First-principles data

PtMn (P4/mmm), double counting: fixed, kelvin: 600 | r²SCAN+DMFT at 600 K with a fixed double counting, paramagnetic | charge gap of the paramagnetic DMFT solution: 0.0 eV | largest long-lived local moment along one axis in paramagnetic DMFT: 3.85 μ_B | largest single-axis instantaneous local moment from dynamical mean-field theory: 3.97 μ_B [experimental value: PtMn (P4/mmm): band gap 0 eV (metallic, no gap)]
La3MnFeS7 (P63) | r2SCAN | magnetic moment: 0.00 Bohr magnetons per atom
NaSrPS4 (P21/m) | r²SCAN+rVV10 | E_f: -1.28 eV atom⁻¹
Al4ZrC4 (P-3m1) | r2SCAN | elastic shear modulus: 131 GPa | elastic modulus: 318 GPa
ScV2O6 (Cm) | r²SCAN+U | calculated E_g^dir: 0.99 eV
Ta2MgSr3O9 (P-3m1) | HSE06 | calculated E_g^dir: 5.12 eV
Ti3WC4 (R-3m) | the RPA on formation and cohesion (on r²SCAN's orbitals) (remark: from hcp Ti) | ΔE_f^RPA: -0.717 eV atom⁻¹
Mo3CoK4O12 (P-1) | r²SCAN+U | cell volume per atom: 17.5 Å³/atom